Computed values

- Ba3Ti2SnO9 (Cmm2): rigid-ion Morse (force field) (remark: doubtful) K_0 160 GPa
- wurtzite AlAs (P63mc), on the lattice of GaAs: GFN1-xTB (tight binding) K_0 33 GPa; vs experimental value: unstrained AlAs (F-43m): bulk modulus 74 GPa (X-ray diffraction in a diamond anvil cell)
- CdZnSe2 (P-4m2): GGA-PBEsol K_0 59 GPa
- BaSnO2 (P4mm): rev-vdW-DF2 K_0 60 GPa
- In4GaAl2P7 (R3m): SevenNet-0+D3(BJ) (machine-learned potential) K_0 72 GPa
- ZnSO4 (F-43m): MACE-MPA-0+D3(BJ) (machine-learned potential) K_0 67 GPa
- CaLaMn2O6 (Fm-3m): MACE-MPA-0 (machine-learned potential) K_0 180 GPa; vs experimental value: La0.5Ca0.5MnO3 (alloy, orthorhombic perovskite, Pnma): bulk modulus 172 GPa (300 K, synchrotron powder XRD in diamond anvil cell)
- BaAlSn (P-6m2): r²SCAN K_0 41 GPa
- 3C-Ag: r²SCAN K_0 104 GPa; vs experimental value: bulk modulus 101.2 GPa (single crystal, from literature single-crystal elastic constants)
- Sc2Ge2Se5 (P-3m1): LDA K_0 45 GPa
- AlB5P6 (P-6m2): PET-OMAD-S+D3(BJ) (machine-learned potential) K_0 70 GPa
- hcp K: GGA-PBEsol K_0 4 GPa; vs experimental value: K (cubic, Im-3m): bulk modulus 3.33 GPa (298 K)
- PbSi5N8 (F-43m): GFN1-xTB (tight binding) K_0 201 GPa
- ZrNbN2 (P3m1): PET-MAD-S 1.6 (machine-learned potential) K_0 230 GPa
- In2GaP3 (Imm2): PET-MAD-S 1.6 (machine-learned potential) K_0 69 GPa
- LuMg3 (Pm-3m): rev-vdW-DF2 K_0 40 GPa
- Sc2BiAlO6 (R3): SevenNet-0 (machine-learned potential) K_0 152 GPa
- Sr2AuCrO4 (P4/mmm): PET-OMat-S (machine-learned potential) (remark: not the ground state) K_0 98 GPa
- Al6AsSb5 (Cm): PET-MAD-S 1.6 (machine-learned potential) K_0 53 GPa
- HfW2N3 (P-3m1): PET-OMAD-S (machine-learned potential) K_0 355 GPa
- Co3Pt2Ni3 (P4mm): MACE-MPA-0 (machine-learned potential) K_0 212 GPa
- MnNbGe2 (P21): PET-OMat-S (machine-learned potential) K_0 126 GPa
- LaVO2S (P4/mmm): PET-OMat-S (machine-learned potential) (remark: not the ground state) K_0 125 GPa
- Ca3Ag3P2As (P-6): PET-OMat-S (machine-learned potential) K_0 64 GPa